Simulation summary

With LAK, we obtain for trigonal ZrTaSnSe₆ (#156) (uniaxial strain ε = +1% along [112̄0]) a calculated VBM–CBM gap of 0.00 eV.
Calculations on monoclinic Ba₂ZnCoP₃ (#12) with PBE yield an average volume per atom of 23.2 Å³/atom.
Calculations on tetragonal ordered Nb₀.₇₅Ta₀.₂₅Co₃ (#123) with PET-OMat-S (machine-learned potential) yield an arithmetic mean of the Voigt and Reuss shear moduli of 111.5 GPa, a Young's modulus E in the Hill approximation of 283.3 GPa, an elastic tensor component C11 of 299.1 GPa, an elastic tensor component C12 of 158.8 GPa, an elastic tensor component C13 of 159.4 GPa and an elastic tensor component C33 of 299.3 GPa.
Calculations on orthorhombic RbMgHBr₂ (#47) with PBEsol yield a ΔEf of -1.25 eV/atom.
Calculations on orthorhombic Mg₃FeSi₂O₈ (#26) (+1% biaxial strain parallel to (001)) with PBEsol yield a largest on-site spin moment of 3.573 μ_B, an E_strain of 1.613 meV/atom and an average in-plane stress (tensile positive) of 2.698 GPa.
With PW91, we obtain for RbTaO3 (Amm2) a calculated VBM–CBM gap of 2.44 eV.
Calculations on a 2D sheet of LiGaSSe (using the InGaSSe cell parameters) with PBE (remark: doubtful) yield an electron affinity (EA) of 3.28 eV.
Calculations on a sheet of PtS2 with PBEsol yield a nearest-neighbor distance averaged over all atoms of 2.378 Å, a thickness excluding van der Waals radii of 2.442 Å, a lattice constant a of 3.534 Å and an average distance from the S site to its 3 nearest neighbors of 2.378 Å.
With r2SCAN, we obtain for Ge3Si5 (Cm) (at 6 GPa) an average volume per atom of 19.8 Å³/atom.
With r2SCAN, we obtain for tetragonal Eu₃In₂O₅F₂ (#139) a total magnetic moment per atom of 1.74 μB per atom.
With PBE, we obtain for AlN (Fm-3m) a Voigt-Reuss-Hill Poisson ratio ν_VRH of 0.168, a longitudinal wave velocity of the polycrystalline aggregate of 11.62 km s⁻¹, a transverse sound velocity vt of the polycrystalline aggregate of 7.335 km s⁻¹ and a θD from elastic constants of 1179 K. In experiments on AlN (P63mc), the Poisson's ratio is 0.24 (ceramic, 298 K, hot-pressed), the longitudinal speed of sound is 10.72 km/s (typical polycrystalline ceramic, density 3.23 g/cm3) and the Debye temperature is 1150 K (298 K). In experiments on AlN (wurtzite, P63mc), the transverse speed of sound is 6333 m/s.
With rVV10, we obtain for SnGeSb4Se8 (C2/m) a density of 5.622 g/cm^3, a nearest-neighbor distance averaged over all atoms of 2.866 Å, a lattice constant a of 26.07 Å, a cell length b of 4.142 Å, a lattice parameter c of 7.199 Å and an angle β between the conventional lattice vectors a and c of 95.41 deg.
With PET-OMat-S (machine-learned potential), we obtain for PdNiTe2Se2 (P2/m) an arithmetic mean of the Voigt and Reuss shear moduli of 20.41 GPa and a Young's modulus E in the Hill approximation of 53.92 GPa.
Calculations on rhombohedral B₂NP (#160) with r2SCAN yield a hole eff. mass (directional harmonic avg.) of 0.289 m₀.
With PBEsol, we obtain for tetragonal PbSrHf₂O₆ (#99) a lowest optical phonon frequency at Γ (imaginary shown as negative) of -72.11 cm^-1.
Calculations on rock-salt InSe (Fm-3m) with LDA yield an electronic density of states near the Fermi level (within about 0.2 eV) of 0.473 states/eV per atom.
Calculations on trigonal Ti₂VCu₃ (#156) with PET-OMat-S (machine-learned potential) yield a ΔEf of 0.13 eV/atom.
With PBEsol, we obtain for a 2D sheet of SnS₂ (+0.75% in-plane biaxial strain) an E_strain of 1.196 meV/atom and an average in-plane stress σ2D (+ tensile, − compressive) of 0.644 N/m.
With LDA, we obtain for monoclinic La₂LuAlO₆ (#12) an average volume per atom of 12.3 Å³/atom.
Calculations on tetragonal La₂CoCuSb₄ (#115) with r2SCAN+rVV10 (remark: doubtful: it includes the strain energy of another functional's geometry) yield a ΔEf of -0.76 eV/atom.
With non-SCC DFTB (tight binding), we obtain for 21R-SiC (#160) an average volume per atom of 10.5 Å³/atom. In the lab, SiC (P3m1) shows a volume of 10.33 Å³/atom (diffraction).
Calculations on TiNiSi (F-43m) with PET-OMat-S (machine-learned potential) yield a B0 of 139 GPa.
With r2SCAN+D3(BJ), we obtain for rhombohedral ordered In₀.₈Al₀.₂Sb (#160) (remark: doubtful: it includes the strain energy of another functional's geometry) a ΔEf of -0.20 eV/atom.
Calculations on tetragonal GaAl₂Sb₃ (#119) (uniaxial strain ∥ [001]: +1%, transverse dimensions constant) with r2SCAN yield a hole eff. mass (directional harmonic avg.) of 0.153 m₀.
With PET-OMat-S (machine-learned potential), we obtain for tetragonal FeCo₆Pt (#123) (+1.5% biaxial strain in (110), no Poisson relaxation) an E_strain of 6.409 meV/atom and an average in-plane stress (tensile positive) of 5.814 GPa.
Calculations on gamma-CuCl (uniaxial strain ε = -1% along [001]) with LDA yield a calculated VBM–CBM gap of 0.52 eV. Measurements on unstrained CuCl (F-43m) find a band gap of 3.4 eV (direct).
Calculations on trigonal WSiGe (#153) with r2SCAN yield a ΔEf of 0.03 eV/atom.
With PBE+D3(BJ), we obtain for hexagonal GaAlB₂N₄ (#187) a lowest optical phonon frequency at Γ (imaginary shown as negative) of -234.9 cm^-1.
With GW (G0W0@PBE), we obtain for Cu2CN2 (I4/mmm) a calculated VBM–CBM gap of 0.98 eV.
Calculations on monoclinic ordered In₀.₅Al₀.₅Sb (#8) (+1.5% biaxial strain parallel to (010)) with PBEsol yield a lattice constant a of 16.88 Å, a cell length b of 4.429 Å, a lattice parameter c of 10.83 Å, a density of 4.929 g/cm^3, a nearest-neighbor distance averaged over all atoms of 2.724 Å and a minimum distance from Al to its nearest neighbors of 2.670 Å.
With PBEsol, we obtain for orthorhombic Pb₂ZrSnO₆ (#38) a calculated VBM–CBM gap of 2.27 eV.
With PBE, we obtain for HfZr2VN4 (Pmm2) (-1.2% uniaxial strain along [010]) a lattice constant a of 3.186 Å, a cell length b of 4.461 Å, a lattice parameter c of 6.343 Å, a density of 8.617 g/cm^3, a nearest-neighbor distance averaged over all atoms of 2.204 Å and a minimum distance from Hf to its nearest neighbors of 2.183 Å.